Computed values

NbAlN (P4/nmm, No. 129) by PBE -> electronic density of states near the Fermi level (within about 0.2 eV) 0.379 states/eV per atom
Ni<sub>2</sub>SSe (R-3m, No. 166) by PBE -> ΔE<sub>f</sub> -0.19 eV/atom
ZrI<sub>4</sub> (P2/c, No. 13), +2.4% uniaxial deformation along [100] by LDA -> calculated minimum vertical band gap 1.673 eV
HfZrSe<sub>4</sub>, sheet, +0.8% in-plane biaxial strain by PBEsol -> conduction band minimum below the vacuum level 5.11 eV
CaZn<sub>2</sub>P<sub>2</sub> (P-3m1, No. 164), -1% uniaxial deformation along [0001] by PBEsol -> volume per atom 18.4 Å3/atom [experiment: unstrained CaZn2P2 (P-3m1): volume 19.31 Å³/atom (diffraction)]
NaCl-type AlAs by rSCAN (remark: without LO-TO splitting) -> highest optical phonon frequency at Γ 173 cm⁻¹ [experiment: AlAs (zinc blende, F-43m): highest zone-centre phonon 363 cm⁻¹ (Raman)]
CoCdSi<sub>2</sub>As<sub>2</sub> (R3m, No. 160) by r2SCAN -> electronic density of states near the Fermi level (within about 0.2 eV) 0.520 states/eV per atom
NbSiC<sub>2</sub> (R3m, No. 160) by PBEsol -> electronic density of states near the Fermi level (within about 0.2 eV) 0.462 states/eV per atom, average v<sub>F</sub> 3.360 10⁵ m/s
NaI (Fm-3m, No. 225), (001) in-plane biaxial strain of +2.4%, no out-of-plane cell relaxation by GW (G0W0@LDA) -> calculated minimum vertical band gap 5.542 eV [experiment: unstrained NaI (Fm-3m): band gap 5.9 eV]
AgGa<sub>4</sub> (P-6m2, No. 187) by r2SCAN -> electronic density of states near the Fermi level (within about 0.2 eV) 0.308 states/eV per atom
GeSb<sub>2</sub>SeTe<sub>3</sub>, sheet, uniaxial ΔL/L<sub>0</sub> = +3.6% along the in-plane direction orthogonal to a shortest lattice vector by PBE0@PBE -> calculated minimum vertical band gap 1.367 eV
NbW<sub>4</sub>Ge<sub>3</sub>Si<sub>7</sub> (Cm, No. 8) by PET-OMat-S (machine-learned potential) -> volume per atom 14.4 Å3/atom
GeBi<sub>4</sub>Te<sub>7</sub> (P-3m1, No. 164) by r2SCAN -> harmonic mean of the directional hole effective masses 0.084 m_e
Sn<sub>3</sub>SO<sub>6</sub>, sheet, cell parameters taken from Pb<sub>3</sub>SO<sub>6</sub> by PBE0@PBE -> calculated electronic band gap 3.75 eV
Sn<sub>2</sub>SSe (R-3m, No. 166), (10-10) in-plane biaxial strain of -3%, no out-of-plane cell relaxation by PW91 -> calculated electronic band gap 0.00 eV
Sb<sub>2</sub>GaAs<sub>3</sub> (P3m1, No. 156) by HSEsol -> calculated electronic band gap 0.00 eV